First-principles data

| Crystal | Symmetry | Case | Theory | Remark | Volume per atom [Å^3/atom] | observed |
|---|---|---|---|---|---|---|
| titanium nitride (TiN) | - | +1% biaxial strain in the (111) plane | MEAM (force field) | - | 10 | unstrained TiN (Fm-3m): volume = 9.49 Å³/atom (diffraction) |
| chalcopyrite zinc tin nitride | - | - | r2SCAN | - | 13 | - |
| CaScGe2 | Amm2 | - | r2SCAN | - | 22 | - |
| Sr2YScPt4Zn2 | C222 | - | HSE06 | - | 22 | - |
| Tl3GaP4 | Pm | - | PBEsol | - | 25 | - |
| ordered Hg0.25Cd0.5Zn0.25Te | I-4 | - | PBEsol | - | 33 | - |
| lithium arsenide (Li3As) | Fm-3m | - | PET-MAD-S 1.6+D3(BJ) (machine-learned potential) | - | 14 | Li3As (P63/mmc): volume = 16.27 Å³/atom (diffraction) |
| silver(II) fluoride (AgF2) | P21/c | +1% biaxial strain in the (001) plane | r2SCAN | - | 15 | unstrained AgF2 (Pbca): volume = 13.59 Å³/atom (diffraction) |
| Se2O | C2 | - | optPBE-vdW | doubtful: it relaxed to a cell whose proportions differ from the given one's by over 8% | 21 | - |
| Ti3MoRu2 | Cmmm | - | PET-OMat-S (machine-learned potential) | - | 15 | - |
| Ba2CdBi2 | Cmc21 | - | r2SCAN | - | 40 | - |
| ordered BeSn0.5Ge0.5As2 | I-4 | -1% biaxial strain in the (001) plane | WC | - | 21 | - |
| SrYPb4 | I-4m2 | - | HISS | - | 33 | - |
| Au2In | Cmcm | - | HSE12 | - | 20 | - |
| PbSiGe6 | I-4 | - | r2SCAN+SOC | - | 24 | - |
| gold(I) iodide (AuI) | F-43m | - | N12 | - | 33 | AuI (P42/ncm): volume = 32.48 Å³/atom (diffraction) |
| InGa5PSb5 | P3m1 | - | HSE06 | - | 28 | - |
| In3AsSb2 | I-4m2 | - | PET-MAD-S 1.6 (machine-learned potential) | - | 33 | - |
| BeCdO2 | P-4m2 | - | HSE06 | - | 11 | - |
| NbIrCo | P63/mmc | +2.4% uniaxial strain along [11-20] | r2SCAN | - | 14 | - |
| Pb2Hg2Zn3Te7 | R3m | - | PBEsol0+SOC | - | 34 | - |
| delafossite ScCuO2 | R-3m | - | SevenNet-0 (machine-learned potential) | - | 13 | volume = 12.75 Å³/atom (diffraction) |
| KRbCu2ZrTe4 | P2 | - | SG4 | - | 30 | - |
| HfTiGe | I4/mmm | - | r2SCAN | - | 18 | - |
| SnSi5 | Cmc21 | - | r2SCAN | - | 24 | - |
| Hf3ZrN2 | Amm2 | - | r2SCAN+D3(BJ) | - | 15 | - |
| TiSi4C5 | I-4 | - | PET-OMAD-S+D3(BJ) (machine-learned potential) | - | 11 | - |
| Ba2Zn2PSbF2 | P4mm | - | PET-MAD-S 1.6 (machine-learned potential) | - | 22 | - |
| LN-type zinc metatitanate | - | - | BEEF-vdW | - | 11 | - |
| ordered AgScS1.5Se0.5 | C2 | - | r2SCAN | - | 25 | - |
| BaAg2Si2 | I4/mmm | - | optB86b-vdW | - | 21 | - |
| In4PNSb2 | R3m | - | PBEsol | - | 27 | - |